Task: estimate the PET-OMat-S (machine-learned potential) result for Ga$_{5}$N$_{2}$As$_{3}$ (I$\bar{4}$m2).
Answer: minimum optical phonon frequency ω$_{min}$ at the Γ point (imaginary modes negative) 55.79 cm-1

Task: estimate the DFT-PBEsol result for Ga$_{5}$N$_{2}$P$_{3}$ (R3m).
Answer: B$_{0}$ 104 GPa

In the lab, CdSe (P63mc) shows a volume of 28.05 Å³/atom (diffraction).
Task: estimate the Stillinger-Weber (force field) result for CdSe (P42/mnm).
Answer: average volume per atom 30.1 Å3/atom

Q: What does DFT-r2SCAN give for In2GaAsPSb (Cm)?
A: The d$_{min}$(As–first shell) is 2.521 angstrom and the longest center-to-vertex distance in the As coordination polyhedron is 2.651 angstrom.

Q: What does DFT-PBEsol give for Pb$_{5}$SnSe$_{6}$ (P$\bar{3}$m1) (remark: without LO-TO splitting)?
A: The highest Γ-point phonon frequency is 152 cm-1.

Q: What does HLE16 give for Mg$_{2}$ZnHgS$_{4}$ (P$\bar{4}$2m)?
A: The reciprocal of the direction-averaged inverse hole effective mass is 0.833 m_0.

Task: estimate the DFT-PBEsol result for BaNbSbO$_{6}$ (Cm).
Answer: calculated lowest direct band-gap energy E$_{dir}$ 3.039 eV

Task: estimate the MACE-MPA-0+D3(BJ) (machine-learned potential) result for Li$_{2}$TeI$_{4}$Br$_{2}$ (C2).
Answer: G$_{VRH}$ 5.20 GPa, Hill-averaged Young's modulus 13.47 GPa, largest normal-mode wavenumber at the simulation cell's Brillouin-zone center 252.8 cm-1, mixing enthalpy with respect to P$\bar{3}$1m Li$_{2}$TeI$_{6}$ and P$\bar{3}$1m Li$_{2}$TeBr$_{6}$ 5.140 meV per atom and Voigt-Reuss-Hill Poisson ratio ν$_{VRH}$ 0.295

Task: estimate the TASK result for BaCrNiAs$_{2}$ (I$\bar{4}$m2) (+3.6% equibiaxial strain in (100), other strain components zero) (remark: doubtful).
Answer: DOS within ~0.2 eV of E$_{F}$ 0.523 states/eV per atom, spin polarisation near the Fermi level 99.41 % and maximum local spin moment 3.496 μ_B

Task: estimate the DFT-PBEsol result for sodium indium tungstate (P$\bar{3}$m1).
Answer: B$_{0}$ 43 GPa

Task: estimate the GW (G0W0 from HSE06) result for 1T-hafnium disulfide (+1% uniaxial strain parallel to [1$\bar{1}$00]).
Answer: calculated lowest direct band-gap energy E$_{dir}$ 3.147 eV

Q: What does MS-B86bl give for Cd$_{2}$Sn$_{2}$SSe$_{2}$Te (Pmm2)?
A: The DOS within ~0.2 eV of E$_{F}$ is 0.196 states/eV per atom.